Computed values

At the PBE+D3(BJ) level, MoReS3Te (P3m1, trigonal) shows a cell volume per atom of 19.0 Å³ per atom.

According to DFT (PBEsol), ordered HgTe0.5S0.5 (P4/mmm, tetragonal) (at 1 GPa) has a unit-cell parameter a of 4.070 angstrom, a c-axis lattice parameter of 5.720 angstrom, a ρ_calc of 9.828 g/cc and an avg. NN distance r_NN of 2.860 angstrom.

According to GFN1-xTB (tight binding), ordered Sn0.25Ge0.125Si0.625 (Cmm2, orthorhombic) has a cell volume per atom of 23.6 Å³ per atom.

According to DFT (PBEsol), CoPt3Cu2 (P3m1, trigonal) ((11-20) plane strained biaxially by -3%) has an out-of-plane strain ε_⊥ for the (11-20) orientation of 2.973 %.

According to WC, PbHgSeTe (P3m1, trigonal) has a cell volume per atom of 36.9 Å³ per atom.

According to DFT (PBEsol), Ti2Co2NiSi4 (P3m1, trigonal) ((11-20) plane strained biaxially by +1.5%) has an out-of-plane strain ε_⊥ for the (11-20) orientation of -1.478 %.

At the DFT (PBE) level, PbGe7 (P3m1, trigonal) shows a mean density of states in a window of roughly ±0.2 eV centred on E_F of 0.150 states/eV per atom.

At the DFT (PBEsol) level, NaCuNb2O6 (R3, rhombohedral) (remark: doubtful) shows an electron effective mass of 1.34 m₀.

According to HSE06 hybrid DFT, MnSiO3 (R-3, rhombohedral) has a calculated electronic band gap of 5.28 eV.

According to DFT-LDA, ordered GaTe0.5Se0.5 (P-3m1, trigonal) (remark: doubtful: it includes the strain energy of another functional's geometry) has a ΔH_f of -0.38 eV per atom.

According to HSE06@PBE, Pb6HgZnSe8 (P2/m, monoclinic) has a calculated electronic band gap of 1.24 eV.

According to DFT-LDA, Sr2TiMnO6 (P4/mmm, tetragonal) (shear strain of +4.5% between the [110] and [001] directions) (remark: not the ground state) has an avg. NN distance r_NN of 2.029 angstrom, a shortest O–X distance (X in the first shell) of 1.845 angstrom and a longest O bond length in the first coordination shell of 1.940 angstrom.

According to DFT (PBE), ZnSiN2 (P3m1, trigonal) (at 9 GPa) has a calculated electronic band gap of 0.85 eV.

At the DFT-LDA level, ZrReS2Te2 (P-6m2, hexagonal) shows a ΔH_f of -0.71 eV per atom.

At the DFT (PBE) level, ordered PbS0.5Se0.5 (R-3m, rhombohedral) (-1% [1-100] uniaxial strain) shows a frequency of the lowest Γ-point optical mode (negative values denote imaginary frequencies) of 33.42 1/cm.

At the r²SCAN+rVV10 level, Sn2SiGe3 (P3m1) (-1% biaxial strain in the (0001) plane) shows a calculated electronic band gap of 0.00 eV.

According to DFT (PBEsol), InSb-I ((001) plane strained biaxially by +1.5%) (remark: without LO-TO splitting) has a highest optical phonon frequency at Γ of 173 1/cm. Experiment gives unstrained InSb (zinc blende, F-43m) a highest zone-centre phonon of 180 cm⁻¹ (Raman spectroscopy).

According to PBE+D3(BJ), Zr2SSe2Te (P3m1) (-2% uniaxial strain along [1-100]) has an avg. transverse strain ε_T of 0.835 %.

At the PW91 level, TiSi2O6 (C2, monoclinic) ((001) plane strained biaxially by +0.75%) shows a calculated electronic band gap of 4.07 eV.

According to PET-OMat-S (machine-learned potential), Fe4CoNi3 (P4mm, tetragonal) has a frequency of the lowest Γ-point optical mode (negative values denote imaginary frequencies) of 60.22 1/cm.

At the DFT (PBEsol) level, BaHf2O5 (C2/m, monoclinic) shows a cell volume per atom of 14.7 Å³ per atom.

At the PET-MAD-S 1.6 (machine-learned potential) level, defect chalcopyrite HgGa2Se4 (I-4, tetragonal) ((001) plane strained biaxially by -2%) shows a cell volume per atom of 25.7 Å³ per atom.

At the RPBE+D3+SOC level, a sheet of SnSSe (+3% biaxial strain in its plane) (remark: doubtful) shows a valence band maximum below the vacuum level of 6.41 eV.

At the DFT (PBEsol) level, Cd3SeTe2 (P-3m1) shows a cell volume per atom of 25.2 Å³ per atom.